crystal, space group, system, observed, theory, result
Pb2HfTiO6, R3m, -, -, r2SCAN meta-GGA, heat of formation -2.71 eV/atom
ordered K3Ta0.5Nb0.5Se8, C2, -, -, GLLB-SC, calculated E_gap 1.43 eV
Mn2Cu3, C2/m, +2% biaxial strain in the (001) plane, -, DFT-LDA, mean density of states in a window of roughly ±0.2 eV centred on E_F 0.780 states/eV per atom; near-E_F spin polarization -18.71 %; maximum spin magnetic moment on a single atom 3.030 μ_B
HfSn2, P6222, "(0001) biaxial strain, ε = +1.2%", -, DFT (PBE), calculated E_gap 0.00 eV
AuAg2CuIn12, Pmm2, -0.8% biaxial strain in the (100) plane, -, r2SCAN meta-GGA, cell volume per atom 24.3 Å³ per atom
Mo4Se5S3, Cm, -0.5% uniaxial strain along [010], -, GFN1-xTB (tight binding), harmonic mean of the directional hole effective masses 1.280 mₑ; energy relative to the unstrained structure 0.184 meV per atom; uniaxial stress (tension positive) -0.623 GPa
Ba3NiTa2O9, P-3m1, -, volume = 13.53 Å³/atom (diffraction), MACE-MPA-0 (machine-learned potential), cell volume per atom 14.1 Å³ per atom
BaK2S2, P-3m1, -, -, MACE-MPA-0 (machine-learned potential), B_0 24 GPa
Ta2O5, Cmmm, -1.2% biaxial strain in the (010) plane, unstrained Ta2O5 (Pmmm): volume = 12.73 Å³/atom (diffraction), DFT (PBEsol), cell volume per atom 13.6 Å³ per atom
InS, P63/mmc, -, -, PET-OMat-S+D3(BJ) (machine-learned potential), polycrystalline shear modulus in the Voigt-Reuss-Hill approximation 17.79 GPa; VRH Young's modulus 44.81 GPa; C11 75.28 GPa; C12 22.86 GPa; C13 12.52 GPa; C33 44.76 GPa
W2MoO9, P4/mmm, -, -, MACE-MPA-0 (machine-learned potential), lowest optical-branch frequency at the BZ center (negative for an imaginary mode) -222.9 cm⁻¹
HgCd2S2Se, P3m1, -, -, PBE0, calculated E_gap 1.63 eV
Hg3SSeTe, Imm2, -, -, revPBE, cell volume per atom 24.7 Å³ per atom
cubic spinel ZnAl2S4, -, +0.8% uniaxial deformation along [110], unstrained ZnAl2S4 (Fd-3m): volume = 17.88 Å³/atom (diffraction), DFT (PBE), cell volume per atom 18.4 Å³ per atom
YAl7N8, P3m1, -, -, MS2, electron band mass 0.46 mₑ
CdSnO3, R32, "+3% biaxial strain in the (11-20) plane, other dimensions held", unstrained CdSnO3 (Pnma): band gap = 3.0 eV (powder), HSE06@PBE, calculated minimum direct band gap 1.564 eV
CdSc2SnO6, P-6m2, 9 GPa, -, r2SCAN meta-GGA, cell volume per atom 12.4 Å³ per atom
NiAs-type CrTe, P63/mmc, "+2% uniaxial deformation along [11-20], cell otherwise fixed", "unstrained CrTe (NiAs type, P63/mmc): ordered moment = 2.45 μB (for Cr)", DFT (PBEsol), mean density of states in a window of roughly ±0.2 eV centred on E_F 0.719 states/eV per atom; mean Fermi velocity ⟨v_F⟩ 3.751 10⁵ m/s; near-E_F spin polarization 44.67 %; maximum spin magnetic moment on a single atom 3.235 μ_B; energy relative to the unstrained structure 2.981 meV per atom; uniaxial stress (tension positive) 2.060 GPa
ordered Ta0.5Nb0.5P, C2, -, -, PET-OMAD-S (machine-learned potential), cell volume per atom 15.5 Å³ per atom
Mo4AlS8, F-43m, 1.5 GPa, -, r2SCAN meta-GGA, mean density of states in a window of roughly ±0.4 eV centred on E_F 0.437 states/eV per atom; near-E_F spin polarization -28.72 %; maximum spin magnetic moment on a single atom 0.224 μ_B
PbBe3O4, P-62c, -, -, DFT (PBE), volumetric mass density 5.833 g/cm³; avg. NN distance r_NN 1.725 Å; lattice parameter a 4.637 Å; mean Pb-site bond distance (CN = 17) 2.896 Å
BiSBr, -, "two-dimensional crystal, isotropic in-plane strain of +0.75%", -, PET-OMat-S (machine-learned potential), energy relative to the unstrained structure 0.782 meV per atom; mean in-plane 2D stress (positive = tensile) 0.415 N/m
tetragonal Mo5Si3, I4/mcm, -, "density = 8.2 g/cm³ (D8m), a = 9.642, c = 4.909 Å", DFT (PBE), volumetric mass density 8.017 g/cm³; avg. NN distance r_NN 2.502 Å; lattice parameter a 6.389 Å; c 11.45 Å; average distance from the Mo site to the atoms in its nearest-neighbour shell 2.771 Å
Nb7MoN8, Pmm2, "(010) biaxial strain, ε = +0.8%", -, DFT (PBEsol), cell volume per atom 10.5 Å³ per atom